DFT results

DFT (r2SCAN) run on Pd₄PtAg₅ (P1̄) finished: volume = 16.0 Å3/atom
DFT (r2SCAN) run on Sc₇Rh₂S₂ (Imm2) finished: volume = 19.3 Å3/atom
DFT (r2SCAN) run on CoAuAl2 (P4/mmm) finished: volume = 13.7 Å3/atom
DFT (r2SCAN) run on Sr₂RhSi₃ (Fmmm) finished: volume = 23.1 Å3/atom
DFT (r2SCAN) run on Ca5Cu2Au (I4/mcm) finished: volume = 26.9 Å3/atom
r2SCAN+rVV10 run on ThAs (Fm-3m) finished: volume = 26.9 Å3/atom; vs expt.: volume = 26.62 Å³/atom (diffraction)
DFT (r2SCAN) run on Ag2RuF6 (P4/mnc) finished: volume = 14.7 Å3/atom
r2SCAN+rVV10 run on Cs(C₂HO₄)(C₂H₂O₄)·2H₂O (P1̄) finished: volume = 10.4 Å3/atom; vs expt.: volume = 11.18 Å³/atom (diffraction)